First-principles data

r2SCAN predicts that Ag2InSbSe4 (C2, no. 5) has an average volume per atom of 29.5 Å^3/atom.
SevenNet-l3i5+D3(BJ) (machine-learned potential) predicts that CI3F3Ge (C2/m) has an average volume per atom of 28.3 Å^3/atom.
HSE06 predicts that Na2SiSe3 (Cmc21, no. 36) (under biaxial strain of +0.5% in the (001) plane) has an effective mass of electrons of 0.30 m_e.
r2SCANh predicts that GdAsO4 (I41/a, no. 88) has a magnetic moment per atom of 1.17 Bohr magnetons per atom.
HSE06 predicts that BaCaBiBr (R-3m) has a calculated band-gap energy of 2.46 eV.
rVV10 gives Co3Pt4Cu5 (P3m1, no. 156) a magnetic moment per atom of 0.47 Bohr magnetons per atom.
r2SCAN gives ScOF (R-3m) an average volume per atom of 10.8 Å^3/atom. In the lab, ScOF (P21/c) shows a volume of 11.46 Å³/atom (diffraction).
SevenNet-0 (machine-learned potential) gives Ni5Ag2Sn (I4/mmm) a modulus of rigidity (Hill average) of 38.43 GPa, an isotropic Young's modulus in the Voigt–Reuss–Hill (VRH) scheme of 105.2 GPa, a c11 of 176.8 GPa, a c12 of 104.2 GPa, a c13 of 125.2 GPa and a c33 of 146.1 GPa.
r2SCAN predicts that RhNi3Cu3Al (R3m) has an average volume per atom of 11.6 Å^3/atom.
PBEsol predicts that Ag2VPO6 (C2/m, no. 12) (under biaxial strain of +2% in the (100) plane) has a hole conductivity effective mass (directional harmonic mean) of 2.473 m_e, a strain energy of 5.316 meV/atom and a ⟨σ∥⟩ (tension positive) of 3.709 GPa.
MVS predicts that Ta2MoPd9 (P4/mmm) has a magnetic moment per atom of 0.35 Bohr magnetons per atom.
HISS gives Pt5Al (P4/mmm) a density of electronic states g(E) within roughly 0.2 eV on either side of the Fermi level of 0.728 states/eV per atom.
PET-MAD-S 1.6 (machine-learned potential) predicts that ZnNbF6 (Fm-3m, no. 225) has a formation energy from the elements of -2.94 eV per atom.
LDA predicts that RbKCo4Te4 (C2/m, no. 12) (FM) has a magnetic moment per atom of 0.28 Bohr magnetons per atom.
r2SCAN gives K2Ga2As3 (P21/c, no. 14) (under uniaxial strain of +0.75% in the [100] direction) an average volume per atom of 26.3 Å^3/atom. In experiments on unstrained K2Ga2As3 (P21/c), the volume is 25.95 Å³/atom (diffraction).
LDA predicts that RuAgF6 (P-31c, no. 163) (under 5 GPa pressure) has a magnetic moment per atom of 0.38 Bohr magnetons per atom.
PBEsol predicts that LaTlTe2 (R-3m, no. 166) has a formation energy from the elements of -1.08 eV per atom.
HSE06 predicts that Sc2InGa2N5 (I4mm, no. 107) has a threshold energy for strong absorption (10 per micrometer) of 3.708 eV, a reflectance at 589 nm of 24.27 %, a real refractive index (589 nm) of 2.942, a k at 589 nm of 0.028, a real refractive index (193 nm) of 3.003 and a k at 193 nm of 1.903.
PBEsol gives HfRh4Zn2Si (P4/mmm, no. 123) a density of electronic states g(E) within roughly 0.2 eV on either side of the Fermi level of 0.215 states/eV per atom, a modulus of rigidity (Hill average) of 86.47 GPa, an isotropic Young's modulus in the Voigt–Reuss–Hill (VRH) scheme of 229.3 GPa, a c11 of 331.1 GPa, a c12 of 140.1 GPa and a c13 of 188.6 GPa.
MS1 predicts that Hf5SnSi2 (I4/mcm, no. 140) (remark: doubtful: it includes the strain energy of another functional's geometry) has a formation energy from the elements of -0.60 eV per atom.
DD-RSH-CAM gives B6NP5 (Pmm2) (+3% biaxial strain in the (001) plane) a calculated minimum vertical band gap of 1.577 eV and a median ħω of optical transitions of 6.988 eV.
r2SCAN gives hexagonal close-packed W a density of electronic states g(E) within roughly 0.2 eV on either side of the Fermi level of 0.869 states/eV per atom, a mean Fermi speed of 5.531 10⁵ m/s and a total energy with respect to the Pm-3n structure of 463.2 meV/atom.
HSE06+D3 predicts that C2H4S2 (Pna21, no. 33) (under 4.5 GPa pressure) has a calculated band-gap energy of 2.64 eV.
SCAN gives Zn2GaAl3O8 (Cm) a calculated minimum vertical band gap of 2.862 eV.
PBEsol+DMFT gives MoCrPt6 (P4/mmm, no. 123) ((100) biaxial strain, ε∥ = +3%, ε⊥ = 0) a calculated band-gap energy of 0.00 eV.
Stillinger-Weber (force field) gives CdS (R3m, no. 160) (under uniaxial strain of -3% in the [1-100] direction) a strain energy of 7.567 meV/atom and a uniaxial stress σ (positive in tension) of -3.237 GPa.
rev-vdW-DF2 predicts that ZrI2 (P-3m1) has a density of electronic states g(E) within roughly 0.2 eV on either side of the Fermi level of 0.571 states/eV per atom, a mean Fermi speed of 3.170 10⁵ m/s and a total energy with respect to the R3m structure of 110.2 meV/atom.
r2SCAN gives Cd2SnSe3S (Cm, no. 8) (under uniaxial strain of +2.4% in the [001] direction) an effective mass of electrons of 0.19 m_e.
SCAN gives CsFeO6I (P312, no. 149) (under 5 GPa pressure) a magnetic moment per atom of 0.22 Bohr magnetons per atom.
r2SCAN predicts that InB6N4As3 (Imm2, no. 44) (under biaxial strain of -0.8% in the (010) plane) has a density of electronic states g(E) within roughly 0.4 eV on either side of the Fermi level of 0.056 states/eV per atom, a strain energy of 2.121 meV/atom and a ⟨σ∥⟩ (tension positive) of -3.877 GPa.
evGW0@r2SCAN gives CdHgZn4Te6 (P3m1) a calculated band-gap energy of 1.42 eV.
HSE06 predicts that BaPdBN (P4/nmm, no. 129) has a density of electronic states g(E) within roughly 0.2 eV on either side of the Fermi level of 0.059 states/eV per atom.